CaBe₂Si₂O₇ (#31) by DFT (r2SCAN) → formation energy -3.08 eV per atom
Cs₂BaSrI₆ (#14) by r2SCAN+rVV10 → magnetic moment 0.00 μB per atom
TiP₂ (#62) by DFT (PBEsol) → formation energy -0.96 eV per atom
RbCdAs (#63) by HSEsol → calculated band gap 0.29 eV
CaPt₂Ge₂ (#129) by DFT (r2SCAN) → density 10.13 g/cm³, cohesive energy 5.04 eV/atom, states at Fermi level 0.47 per eV per atom
MgAu₂O₄ (#88) by r2SCAN+rVV10 → density 7.58 g/cm³, cohesive energy 3.72 eV/atom
CoF3 (C2/c) by PBE, unrelaxed → mean altermagnetic splitting in PBE 0.044 eV, largest altermagnetic splitting in PBE 0.21 eV, largest site moment in PBE 2.78 μB
Ca₂SiB₂O₇ (#14) by DFT (r2SCAN) → calculated least direct gap 6.44 eV
VWO₄ (#109) by r2SCAN+U → volume 10.9 Å³ per atom
TlReO4 (C2/m) by r2SCAN+rVV10 → volume 17.1 Å³ per atom; vs measured: TlReO4 (P21/c): volume 18.22 Å³/atom (diffraction)
KIrF5 (C2/c) by DFT (r2SCAN) → spin polarisation of a current along its best direction 0.0 %, largest altermagnetic splitting 0.00 eV, mean altermagnetic splitting 0.000 eV, lead of the best altermagnetic order over the best other -0.6 meV per magnetic atom
Ba₂PbSnO₆ (#225) by DFT (PBEsol) → density 7.80 g/cm³, states at Fermi level 0.04 per eV per atom